First-principles data

At the PBEsol level, spinel Y2CdS4 shows a cell volume per atom of 24.6 Å3/atom. According to SevenNet-0 (machine-learned potential), Ca2MnFeSi2 (P-4m2) has a cell volume per atom of 19.5 Å3/atom. At the PBE+U level, Mg2NiZn7O10 (Cm, #8) shows a cell volume per atom of 12.3 Å3/atom. At the MACE-MPA-0 (machine-learned potential) level, ScTaO4 (P2_1, #4) shows a cell volume per atom of 11.2 Å3/atom. According to SevenNet-l3i5 (machine-learned potential), Sc4InN5 (C2/m) has a cell volume per atom of 11.8 Å3/atom. According to PBE+D3(BJ), GaS (P-6m2, #187) has a cell volume per atom of 21.7 Å3/atom. Experiment gives GaS (P63/mmc) a volume of 21.57 Å³/atom (diffraction). At the PET-OMAD-S (machine-learned potential) level, PtAg3Sn4 (P2/m, #10) shows a cell volume per atom of 21.8 Å3/atom. According to PBEsol, cubic SrF2 (Fm-3m, #225) (+1.2% biaxial strain in the (110) plane) has a cell volume per atom of 16.2 Å3/atom. In the lab, unstrained SrF2 (Fm-3m) shows a volume of 16.26 Å³/atom (diffraction). At the PBEsol level, InGaAlSb3 (Imm2, #44) shows a cell volume per atom of 30.8 Å3/atom. At the r2SCAN level, Sn3Zn2CdS3Se3 (P31m, #157) shows a cell volume per atom of 29.1 Å3/atom. At the GFN1-xTB (tight binding) level, ordered AlP0.5As0.5 (R3m, #160) (-1.5% uniaxial strain along [0001]) shows a cell volume per atom of 21.3 Å3/atom. According to PBEsol, ordered Hf0.5Ti0.5O2 (C2/m, #12) (+3% uniaxial strain along [010]) has a cell volume per atom of 12.9 Å3/atom. According to PET-OMAD-S (machine-learned potential), SrGa2 (P6/mmm) (+0.8% uniaxial strain along [1-100]) has a cell volume per atom of 25.1 Å3/atom. According to vdW-DF2, Ag2Sb2S3Te3 (Cm, #8) has a cell volume per atom of 33.3 Å3/atom. At the PBE level, rutile GeO2 (P4_2/mnm, #136) shows a cell volume per atom of 10.0 Å3/atom. In the lab, it shows a volume of 9.22 Å³/atom (diffraction). According to SevenNet-0 (machine-learned potential), Zn3O4 (Fd-3m) has a cell volume per atom of 11.2 Å3/atom. At the MACE-MPA-0 (machine-learned potential) level, Cu5Co3 (Im-3m, #229) shows a cell volume per atom of 11.7 Å3/atom. According to PBE, Fe2PtPd (I4/mmm) has a cell volume per atom of 13.9 Å3/atom. According to r2SCAN, NiTe (R3m, #160) has a cell volume per atom of 19.1 Å3/atom. In the lab, NiTe (P63/mmc) shows a volume of 18.45 Å³/atom (diffraction). At the PBE level, HfTiMo2C4 (C2/m, #12) (-1% uniaxial strain along [010]) shows a cell volume per atom of 10.8 Å3/atom. At the MACE-MPA-0 (machine-learned potential) level, ZrSe2 (P4_2/nmc, #137) shows a cell volume per atom of 24.3 Å3/atom. According to PBE, Li2NbBiO6 (R3, #146) (-1% uniaxial strain along [0001]) has a cell volume per atom of 12.3 Å3/atom. According to PBE, L10 TaIr has a cell volume per atom of 16.1 Å3/atom. Experimentally, TaIr (Pmma) has a volume of 15.47 Å³/atom (diffraction). According to PET-OMat-S (machine-learned potential), Ba2ScNbO6 (P4/mmm) (+3% uniaxial strain along [110]) has a cell volume per atom of 14.7 Å3/atom.